Simulation summary

At the DFT (PBEsol) level, a substitutional Zn impurity at the In site in BiInO4 (space group P2/c) (1 in 4) shows a substitution energy of 2.7 eV.
According to AM05, a substitutional vanadium impurity at the Zn site in ZnSiO3 (space group Ibam) (1 in 8) (remark: doubtful: the moment doesn't fit the electron count, so bands are partly filled on this k-mesh) has a net spin moment of the cell of 2.889 μB and a largest spin moment on one atom of 2.464 μB.
At the DFT (r2SCAN) level, a substitutional Cu impurity at the Ag site in AgNO3 (space group R-3c) (1 in 6) shows a computed widest gap near the Fermi level of 0.918 eV and a computed gap between filled and empty levels of 0.918 eV.
Experimentally, undoped AlCuSe2 (I-42d) has a band gap of 2.61 eV (diffuse reflectance). At the hybrid DFT (HSE06) level, a substitutional Ag impurity at the Al site in chalcopyrite AlCuSe2 (space group I-42d) (1 in 8) (remark: doubtful: the run may have ended in a false, metastable or unconverged electronic or spin state) shows a computed widest gap near the Fermi level of 1.909 eV, a computed gap between filled and empty levels of 0.000 eV, a net spin moment of the cell of 0.000 μB and a largest spin moment on one atom of 0.000 μB.
According to hybrid DFT (HSE06), the Zn3Mg2S4Se(100) surface (space group I-4m2) (7.8 Å film) has an ionization energy of 6.6 eV.
According to hybrid DFT (HSE06), a neutral Sb vacancy (site 2 of 3) in Ga7P4Sb3 (space group Cm) (42-atom cell, from the pure elements) (remark: doubtful: it includes the strain energy of another functional's geometry) has a defect formation energy of 2.6 eV.
At the SG4 level, the (100) surface of Zr3TiO8 (space group Cmmm) (10.1 Å film) (remark: doubtful: it includes the strain energy of another functional's geometry) shows a surface energy of 1.0 J/m2.
According to DFT (r2SCAN), a (10-10) thin film of Cu2RhSc3 (about 8 Å thick ({211} on the underlying cubic axes)) has a work function of 3.4 eV.
At the hybrid DFT (HSE06) level, a substitutional Pt impurity at the Be site in bromellite (BeO) (1 in 18) (remark: doubtful: two programs disagree under PBEsol) shows a largest spin moment on one atom of 1.313 μB.
At the PBEsol+SOC level, BaSrLaFeO6 (space group F-43m) (remark: not the ground state; doubtful: it includes the strain energy of another functional's geometry) shows an energy of mixing from Ba2LaFeO6 and Sr2LaFeO6 in the Fm-3m structure of 1.468 meV/atom.
At the hybrid DFT (HSE06) level, the (001) surface of In2HfO5 (space group Cmcm) (16.1 Å film) shows a surface energy of 1.1 J/m2.
According to r2SCAN+D3(BJ), a substitutional As impurity at the Se site (next to 3 Hf) in PtHf2S4Se2 (space group P3m1) (25% As) has a lattice constant a of 3.618 Å, a lattice constant c of 17.44 Å, a mean distance from the doped site to its 3 nearest neighbours of 2.775 Å and a change in volume per atom of -0.793 %.
At the DFT (LDA) level, the (11-20) surface of ZrAuGa (space group P-6m2) (8.7 Å film) shows a work function of 4.7 eV.
According to r2SCAN+SOC, HgZnSSe (space group Pm) has a hole mass (harmonic mean over directions) of 0.164 m_e.
At the SCAN+rVV10 level, a neutral Cs vacancy in CsH2N (space group P1) (52-atom cell) shows a computed widest gap near the Fermi level of 2.182 eV and a computed gap between filled and empty levels of 0.000 eV.
According to hybrid DFT (HSE06), the In2IrBa(110) surface (space group Cmcm) (4.1 Å film) (remark: doubtful) has a work function of 3.3 eV.
According to DFT (PBEsol), a (10-10) thin film of Al3IrCa3Si2 (about 12 Å thick (on the ordered crystal's own axes)) has a lattice constant a of 4.303 Å, a lattice constant b of 6.843 Å, a mean distance to the nearest neighbour of 2.713 Å and a height between the outermost atoms of 11.05 Å.
At the PET-OMat-S (machine-learned potential) level, the Y3PTe2(10-10) surface (space group P-3m1) (3.6 Å film) shows a surface energy of 0.9 J/m2.
According to DFT (PBEsol), the Zn2HgBeS4(11-20) surface (space group R3m) (7.5 Å film) has an ionization energy of 6.0 eV.
At the DFT (r2SCAN) level, a substitutional Bi impurity at the Si site in Ir3Si (space group I4/mcm) (12.5% Bi) shows a lattice constant a of 5.269 Å, a lattice constant c of 8.120 Å, a mean distance from the doped site to its 8 nearest neighbours of 2.683 Å and a change in volume per atom of 2.727 %.
At the TM level, Ni3PdZr3As4 (space group Pm) shows a density of states within about 0.4 eV of the Fermi level of 0.385 states/eV per atom.
According to DFT (PBEsol), a (11-20) thin film of SnSc2N (about 10 Å thick (on the ordered crystal's own axes), with Y for the outermost Sc) has a work function of 2.8 eV.
At the r2SCAN+rVV10 level, a substitutional Ni impurity at the Hg site in cinnabar-type HgO (1 in 12) (remark: doubtful) shows a substitution energy of -0.4 eV.
According to hybrid DFT (HSE06), a (010) thin film of Rh2Cr (about 14 Å thick ({10-10} on the underlying hexagonal axes), with Ir for the outermost Rh) has a work function of 5.6 eV.
At the hybrid DFT (HSE06) level, a substitutional Pb impurity at the Al site (site 3 of 4) in Al2GaN2P (space group P3m1) (1 in 16) shows a substitution energy of 4.0 eV.
According to PBEsol+DMFT, the Ni2SrSi2N(100) surface (space group I4/mmm) (5.7 Å film) has a largest lasting moment of a d shell in the paramagnet of 0.052 μB, a largest instantaneous moment of a d shell of 0.970 μB and a mass enhancement of the quasiparticles of 1.146.
At the PET-OMAD-S+D3(BJ) (machine-learned potential) level, Cu substituting for Zn in chalcopyrite ZnSnP2 (space group I-42d) (1 in 8) shows a substitution energy of 0.7 eV.
According to HISS+SOC, the Sn2Pb2S3Se(110) surface (space group P4mm) (14.7 Å film) has a computed smallest direct gap of 0.773 eV.
At the HISS level, the InRh3(100) surface (space group I4/mmm) (7.9 Å film) shows a density of states within about 0.2 eV of the Fermi level of 0.579 states/eV per atom.
At the MS-PBEl level, a substitutional Pd impurity at the Si site in Heusler Co2MnSi (1 in 8) shows a density of states within about 0.4 eV of the Fermi level of 0.427 states/eV per atom, a spin polarisation near the Fermi level of 37.78 %, a net spin moment of the cell of 41.68 μB and a largest spin moment on one atom of 3.173 μB.
At the DFT (LDA) level, As substituting for Ge in SnGeSi6 (space group P3m1) (1 in 4) (remark: doubtful: it includes the strain energy of another functional's geometry) shows a substitution energy of 0.4 eV.
At the optB88-vdW level, neutral Fe on the Al site (site 2 of 2) in Al2FeLaO6 (space group R3) (40-atom cell, from the pure elements) (remark: not the ground state; doubtful: it includes the strain energy of another functional's geometry) shows a defect formation energy of 5.3 eV.